Simulation summary

Crystal & Symmetry & Case & experimental value & Method & Remark & Result \\
\hline
cubic CdFeMn₄O₈ & F-43m, cubic & - & - & r2SCAN & - & highest spin moment of any atom 3.970 μB \\
triclinic Hg₂Mn₃VO₈ & P-1, triclinic & - & - & r2SCAN & - & highest spin moment of any atom 4.420 μB \\
ZrVS4 & P-6m2 & on the lattice of ZrMoS4 & - & HSE03 & - & highest spin moment of any atom 1.112 μB \\
Mn2SeTe & C222 & - & - & r2SCAN & - & highest spin moment of any atom 4.123 μB \\
double perovskite La₂CoIrO₆ & - & - & - & PBE+U & - & highest spin moment of any atom 2.690 μB \\
Ag5MnO4 & Pmn21 & - & - & r2SCAN & - & highest spin moment of any atom 3.580 μB \\
Rb2Mn2FeO4 & C2/c & - & - & PBE+U & - & highest spin moment of any atom 4.510 μB \\
tetragonal LaVO₂S & P4/mmm, tetragonal & - & - & PBE & doubtful & highest spin moment of any atom 1.410 μB \\
cubic Lu₄MnGa₁₂ & Im-3m, cubic & - & - & PBE & - & highest spin moment of any atom 2.250 μB \\
rhombohedral vanadium monosulfide (VS) & R-3m, rhombohedral & - & - & WC & - & highest spin moment of any atom 2.122 μB \\
monoclinic Cs₆Cr₂O₅ & Cm, monoclinic & - & - & PBE & - & highest spin moment of any atom 1.949 μB \\
orthorhombic V₂In₄O₉ & Pbam, orthorhombic & - & - & r2SCAN & - & highest spin moment of any atom 1.710 μB \\
Na4AuCoO5 & Cmcm & - & - & r2SCAN & - & highest spin moment of any atom 2.920 μB \\
rhombohedral Sr₂ScRuO₆ & R-3, rhombohedral & lattice fixed to that of Sr₂LaRuO₆ & unstrained Sr2ScRuO6 (P21/c): ordered moment = 1.97 μB (for Ru, 3 K, neutron powder diffraction) & AM05 & - & highest spin moment of any atom 1.830 μB \\
orthorhombic ScFeF₅ & Cmcm, orthorhombic & - & - & PBE+U & - & highest spin moment of any atom 3.790 μB \\
monoclinic CoWO₃F & P2₁/c, monoclinic & - & - & r2SCAN & - & highest spin moment of any atom 2.630 μB \\
rhombohedral ReCuPt₄Ga₂ & R-3m, rhombohedral & - & - & r2SCAN & doubtful & highest spin moment of any atom 1.851 μB \\
monoclinic Rb₂Mn₂O₃F₂ & C2/m, monoclinic & - & - & r2SCAN & - & highest spin moment of any atom 3.770 μB \\
hexagonal GdZnPb & P6₃/mmc, hexagonal & - & - & PBE & - & highest spin moment of any atom 6.818 μB \\
Sr2CuTeO6 & I4/m & +2.4% biaxial strain in the (001) plane & unstrained Sr2CuTeO6 (tetragonal double perovskite, I4/m): ordered moment = 0.69 μB (powder, for Cu, 1.5 K, neutron diffraction) & PBEsol & - & highest spin moment of any atom 0.618 μB; strain-induced change in total energy 6.659 meV per atom; direction-averaged in-plane stress σip (positive for tension) 2.596 GPa \\
Fe2B2O5 & P-1 & - & - & r2SCAN & - & highest spin moment of any atom 3.670 μB \\
MnSbO3 & R3m & -3% biaxial strain in the (0001) plane, other dimensions held & - & revTPSS & - & highest spin moment of any atom 3.623 μB \\
monoclinic LiCr₂Te₂O₁₀ & C2/m, monoclinic & - & - & PBE+U & - & highest spin moment of any atom 2.750 μB \\
monoclinic VWO₄ & Pc, monoclinic & - & - & PBE & doubtful & highest spin moment of any atom 1.621 μB \\
triclinic Rb₄MnGe₂O₇ & P-1, triclinic & - & - & r2SCAN & - & highest spin moment of any atom 4.470 μB \\
tetragonal Co₂ZrO₄ & P4₁, tetragonal & - & - & r2SCAN & - & highest spin moment of any atom 2.640 μB \\
LaFeO3 & R3m & - & LaFeO3 (Pnma): ordered moment = 4.6 μB (for Fe) & revTPSS & - & highest spin moment of any atom 3.709 μB \\
monoclinic Rb₆Mn₂O₅ & C2/m, monoclinic & - & - & r2SCAN & - & highest spin moment of any atom 4.250 μB \\
CsMnI3 & P63/mmc & -2.4% biaxial strain in the (0001) plane & unstrained CsMnI3 (P63/mmc): ordered moment = 3.7 μB (for Mn, at a low temperature, by neutron scattering) & r2SCAN & - & highest spin moment of any atom 4.452 μB; strain-induced change in total energy 5.253 meV per atom; direction-averaged in-plane stress σip (positive for tension) -0.894 GPa \\
monoclinic manganese phosphorus trisulfide (MnPS₃) & C2/m, monoclinic & - & ordered moment = 4.43 μB (for Mn, by neutron diffraction) & PBE & - & highest spin moment of any atom 4.085 μB \\
hexagonal Ta₃Cr₂AlB₅ & P6₃/mmc, hexagonal & - & - & PBE & - & highest spin moment of any atom 0.000 μB \\
monoclinic TlV₂CrF₁₁ & C2/m, monoclinic & - & - & r2SCAN & - & highest spin moment of any atom 2.840 μB \\